{"formula": "Ga6NP5", "sg": "P3m1", "case": "-1% biaxial strain in the (0001) plane", "xc": "r²SCAN", "volume [Å³ per atom]": 18}
{"formula": "RuNi3Al4", "sg": "P4/mmm", "xc": "N12-SX", "volume [Å³ per atom]": 12}
{"formula": "rhombohedral sulphur", "sg": "R-3", "case": "at 2 GPa", "xc": "r2SCAN+D3(BJ)", "volume [Å³ per atom]": 21, "measured": "S (R-3) at ambient pressure: volume 23.56 Å³/atom (183 K, diffraction)"}
{"formula": "Sc4InAl2N7", "sg": "R-3m", "case": "at 3 GPa", "xc": "r²SCAN", "volume [Å³ per atom]": 11}
{"formula": "C3H12AlN", "sg": "R3m", "case": "+2.4% biaxial strain in the (11-20) plane", "xc": "rVV10", "volume [Å³ per atom]": 9}
{"formula": "NiAg2In3", "sg": "P3m1", "xc": "SevenNet-l3i5 (machine-learned potential)", "volume [Å³ per atom]": 20}
{"formula": "hexagonal soda ash", "case": "-1.5% biaxial strain in the (0001) plane", "xc": "GGA-PBEsol", "volume [Å³ per atom]": 12, "measured": "unstrained Na2CO3 (C2/m): volume 11.52 Å³/atom (diffraction)"}
{"formula": "Nb2MoCo", "sg": "P4/mmm", "xc": "r²SCAN", "volume [Å³ per atom]": 16}